DFT results

## rhombohedral TaNbMoC2 (No. 160)
r2SCAN meta-GGA results
basal-plane ρλ: 9.942 10⁻¹⁶ Ω m²
out-of-plane (c-axis) ρλ product: 7.463 10⁻¹⁶ Ω m²
Poisson's ratio νH in the Hill approximation: 0.278
longitudinal wave speed cL in a polycrystal: 6.761 km s⁻¹
transverse wave speed cT in a polycrystalline solid: 3.750 km s⁻¹
elastic Debye temperature θD: 537.5 K

## cubic BAs
PET-OMAD-S (machine-learned potential) results
K0: 134 GPa
lab value: bulk modulus 148 GPa (zinc blende)

## Ag2In (R-3m)
revPBE results
average electron speed at the Fermi level: 11.69 10⁵ m/s

## BeZnS2 (P3m1), +2% uniaxial strain along [0001]
DFT (PBEsol) results
longitudinal wave speed cL in a polycrystal: 6.421 km s⁻¹
transverse wave speed cT in a polycrystalline solid: 3.626 km s⁻¹
elastic Debye temperature θD: 468.4 K